Simulation summary

Compound  Symmetry  System  measured  Functional  Remark  Result
K₂TeS₂  Cmc2₁, No. 36  -  -  r²SCAN+rVV10  -  density 3.13 g/cm³; energy above competing phases -27 meV/atom; cohesive energy 3.08 eV/atom
Rb2ZnH4  Pnma  -  -  the Bethe-Salpeter equation (on r²SCAN's bands, from G0W0's gap)  -  calculated photon energy of the first bright exciton (counted from G0W0's gap) 5.86 eV
Li4ZnTeO6  C2  -  -  DD-r²SCANH with spin-orbit coupling  -  calculated band gap 6.44 eV
CoZrLiH₅  Imm2, No. 44  -  -  r2SCAN  -  volume 7.8 Å³/atom
InKS₂  I4̄2d, No. 122  -  InKS2 (C2/c): volume = 27.91 Å³/atom (diffraction)  r2SCAN  -  volume 28.9 Å³/atom
SnScAsS₂  Pmn2₁, No. 31  temperature: 300  -  Boltzmann equation in PET-OMAD (on a structure that the potential relaxed and DFT didn't)  -  free path beyond which half of the heat is carried at 300 K by the Boltzmann equation in a learned potential 28.0 nm
BaBe2Si2  I4/mmm  -  -  r²SCAN, from the optical spectrum  -  plasma energy of the free electrons 2.85 eV
NiNa₂O₃  C2/m, No. 12  temperature: 300  -  Boltzmann equation in r²SCAN+U  -  mean lattice thermal conductivity in r2SCAN+U at 300 K 9.55 W/(m K); lattice thermal conductivity in its worst direction at 300 K by the Boltzmann equation in r2SCAN+U 6.76 W/(m K); ratio of the best direction's lattice thermal conductivity to the worst's at 300 K by the Boltzmann equation in r2SCAN+U 1.83; mean width of the phonons, as a share of their frequency, at 300 K by the Boltzmann equation in r2SCAN+U 1.2 %; share of the lattice thermal conductivity that is tunnelling between modes at 300 K by the Boltzmann equation in r2SCAN+U 5 %
BeCaPH  P4/nmm, No. 129  -  -  HSE06  -  energy of formation -0.78 eV/atom
BiAuPo₂  R3̄m, No. 166  -  -  r²SCAN+rVV10  -  volume 30.2 Å³/atom
HfLu₂Rb₂O₆  Cm, No. 8  -  -  r²SCAN+rVV10  without LO-TO splitting  top optical phonon 598 cm-1
BaLiCl₃  P4/mbm, No. 127  -  -  HSE06  -  energy of formation -2.39 eV/atom